Simulation summary

Q: What does PBEsol give for WCo2 (space group Fd-3m, no. 227)?
A: The atomic volume is 11.6 Å³/atom.

Q: What does ωB97X give for Zn2P2O7 (zinc pyrophosphate) (space group P21/c, no. 14)?
A: The calculated lowest direct band-gap energy E_dir is 11.69 eV.

Task: estimate the PBEsol result for ZrNbVN3 (space group Imm2, no. 44) (-2.4% biaxial strain in the (001) plane).
Answer: DOS within ~0.2 eV of E_F 0.492 states/eV per atom, maximum local spin moment 0.028 Bohr magnetons, strain energy E_s 18.45 meV atom⁻¹ and average in-plane stress (tensile positive) -12.76 GPa

Task: estimate the rVV10 result for C18H10Cl2 (space group P-1) (at 2 GPa) (remark: doubtful: the cell isn't fully relaxed).
Answer: atomic volume 9.3 Å³/atom
In the lab, C18H10Cl2 (P-1) at ambient pressure shows a volume of 10.80 Å³/atom (293 K, diffraction).

Q: What does r²SCAN0 give for chalcopyrite CuAlSe2 (space group I-42d)?
A: The calculated energy gap is 3.27 eV.
As measured, it has a band gap of 2.61 eV (diffuse reflectance).

Q: What does HSE06 give for Co2Si3 (space group P-4c2)?
A: The DOS within ~0.4 eV of E_F is 0.365 states/eV per atom.

Q: What does MACE-MPA-0 (machine-learned potential) give for Sr2IrO4 (distrontium iridium tetroxide) (space group P4/mmm, no. 123) (-1% biaxial strain in the (100) plane)?
A: The strain energy E_s is 1.826 meV atom⁻¹ and the average in-plane stress (tensile positive) is -1.775 GPa.

Task: estimate the PBEsol result for Mn4ZnGaC2 (space group P-6m2).
Answer: total magnetic moment per atom 0.91 Bohr magnetons per atom

Q: What does rMS-RPBEl give for LaPtGe2 (space group Cmcm, no. 63) (+3.6% uniaxial strain along [010])?
A: The DOS within ~0.2 eV of E_F is 0.359 states/eV per atom.

Task: estimate the LDA result for Ca2FeO3Cl (space group P4/nmm, no. 129).
Answer: calculated energy gap 0.00 eV
Experiment gives it an optical gap of 2.19 eV (from a direct-gap Tauc fit, at an unstated temperature, by optical absorption).

Task: estimate the rVV10 result for C10H6Br2N4 (space group P-1) (remark: doubtful: the cell isn't fully relaxed).
Answer: atomic volume 12.1 Å³/atom

Q: What does PET-OMat-S (machine-learned potential) give for Cr8Al (space group I4/mmm, no. 139) (+1% uniaxial strain along [001], other dimensions held)?
A: The strain energy E_s is 1.186 meV atom⁻¹ and the applied uniaxial stress (σ > 0 for tension) is 3.165 GPa.

Task: estimate the PBEsol result for CsOsF6 (cesium hexafluoroosmate(V)) (space group R-3m, no. 166) (+1% uniaxial strain along [1-100]).
Answer: maximum local spin moment 2.074 Bohr magnetons

Q: What does r2SCAN give for PtCo4 (space group I4/m, no. 87)?
A: The calculated energy gap is 0.00 eV.

Task: estimate the MACE-MPA-0 (machine-learned potential) result for NbMo7 (space group P4/mmm, no. 123) (+2.4% shear strain between [100] and [001]).
Answer: strain energy E_s 2.324 meV atom⁻¹ and shear stress σ_s 1.957 GPa

Task: estimate the PBEsol result for VPd4Si5 (space group P3m1, no. 156).
Answer: atomic volume 15.7 Å³/atom